First-principles data

ZnSe, biaxially strained by +0.5% in the (001) plane by PBE (remark: doubtful) => ⟨ε_∞⟩ 7.508, mean long-wavelength refractive index 2.740; vs lab value: unstrained ZnSe (cubic, F-43m): electronic permittivity 5.9, refractive index 2.6 (single crystal, at 633 nm)
PbCdSe2 (P3m1) by r²SCAN => a 4.359 Å, cell length c 8.200 Å, ρ 5.878 g/cm3, average nearest-neighbor distance 2.728 Å
Sn2CSi (P-4m2) by LDA (remark: without LO-TO splitting) => maximum zone-center phonon frequency (no LO-TO splitting) 508 cm-1
gamma-Nb4N3 (I4/mmm, No. 139), biaxially strained by -2.4% in the (001) plane by PET-OMAD-S (machine-learned potential) => strain-induced change in total energy 27.88 meV/atom, average in-plane normal stress (+ tensile, − compressive) -16.93 GPa
ZrTiO4 (I-4m2, No. 119), biaxially strained by -3% in the (001) plane by PBEsol => strain-induced change in total energy 18.97 meV/atom, average in-plane normal stress (+ tensile, − compressive) -7.810 GPa
AlN (F-43m), +2.25% biaxial strain in the (111) plane, other dimensions held by PBEsol (remark: without LO-TO splitting) => maximum zone-center phonon frequency (no LO-TO splitting) 623 cm-1; vs lab value: AlN (F-43m): highest zone-centre phonon 646 cm⁻¹ (film, infrared spectroscopic ellipsometry)
WMoS4 (P-3m1, No. 164) by rev-vdW-DF2 => mean atomic volume 17.9 Å3/atom
hexagonal MoTe2, uniaxial strain ε = +2% along [11-20] by LDA => computed electronic band gap 0.70 eV; vs lab value: unstrained MoTe2 (P63/mmc): band gap 1.0 eV (single crystal, resistivity versus temperature)